- rocksalt CaS (space group #225): r2SCAN+rVV10 volume per atom 22.9 Å^3/atom; vs measured: volume = 23.03 Å³/atom (diffraction)
- L12 ScAl3: r2SCAN meta-GGA λ 0.201, electronic MFP λe (T = 300 K) 22.71 nm